{"formula": "MgCd3SeTe3", "sg": "P3m1, #156", "xc": "PET-MAD-S 1.6 (machine-learned potential)", "shear modulus (VRH average) [GPa]": 10.96, "Hill-averaged Young's modulus [GPa]": 30.05, "C11 [GPa]": 53.74, "C12 [GPa]": 32.21, "C13 [GPa]": 27.88, "C33 [GPa]": 64.59}
{"formula": "AlNbO4", "sg": "I-4m2", "case": "started as I-4m2", "xc": "MACE-MPA-0 (machine-learned potential)", "cell volume per atom [Å^3/atom]": 12.0}
{"formula": "γ′-tetracobalt nitride", "case": "+3% isotropic strain within the (111) plane", "xc": "TASK", "net magnetization [μB per atom]": 1.42}
{"formula": "ScGaAl2N4", "sg": "Cmmm", "case": "at 8 GPa", "xc": "PBEsol", "remark": "without LO-TO splitting", "highest phonon wavenumber at q = 0 (without LO–TO splitting) [1/cm]": 764}
{"formula": "NbSi5C6", "sg": "P3m1, #156", "xc": "HSE06", "cell volume per atom [Å^3/atom]": 10.9}
{"formula": "Mg3HfZr2Ni6", "sg": "Immm, #71", "xc": "HISS", "calculated band gap [eV]": 0.00}
{"formula": "TiTa4", "sg": "R-3m, #166", "case": "-2.4% isotropic strain within the (0001) plane", "xc": "r2SCAN+SOC", "cell volume per atom [Å^3/atom]": 17.4}
{"formula": "TaPd2", "sg": "Immm, #71", "case": "+1.2% isotropic strain within the (001) plane", "xc": "optPBE-vdW", "cell volume per atom [Å^3/atom]": 16.2, "experiment": "unstrained TaPd2 (Immm): volume 15.36 Å³/atom (diffraction)"}
{"formula": "Be4TeO3", "sg": "Amm2, #38", "xc": "r2SCAN", "mean nearest-neighbour (NN) distance of tellurium for a coordination number of 4 [Å]": 2.342}
{"formula": "SiGeC3", "sg": "Cm, #8", "xc": "r2SCAN", "electron band mass [m₀]": 0.49}
{"formula": "Rh3Cu6In2Sn", "sg": "C2/m", "xc": "PBEsol", "formation energy [eV/atom]": -0.17}
{"formula": "ScHfZn4", "sg": "P4/mmm, #123", "xc": "PBEsol", "bulk elastic modulus [GPa]": 97}
{"formula": "La3Y3Zn3Mg2Al", "sg": "Imm2, #44", "xc": "HSE06", "density of states N(E) averaged over approximately EF ± 0.4 eV [states/eV per atom]": 0.752}
{"formula": "AuCuF6", "sg": "R-3, #148", "xc": "r2SCAN", "remark": "without LO-TO splitting", "highest phonon wavenumber at q = 0 (without LO–TO splitting) [1/cm]": 556}
{"formula": "LaCuO3", "sg": "R-3c, #167", "case": "-1.5% isotropic strain within the (10-10) plane", "xc": "r2SCAN", "density of states N(E) averaged over approximately EF ± 0.2 eV [states/eV per atom]": 0.249, "strain-induced change in total energy [meV per atom]": 4.352, "mean in-plane stress σ∥ (positive = tensile) [GPa]": -4.228}
{"formula": "IrPtRu2Ni4Si4", "sg": "I4mm, #107", "xc": "HSE06", "remark": "doubtful", "bulk elastic modulus [GPa]": 243}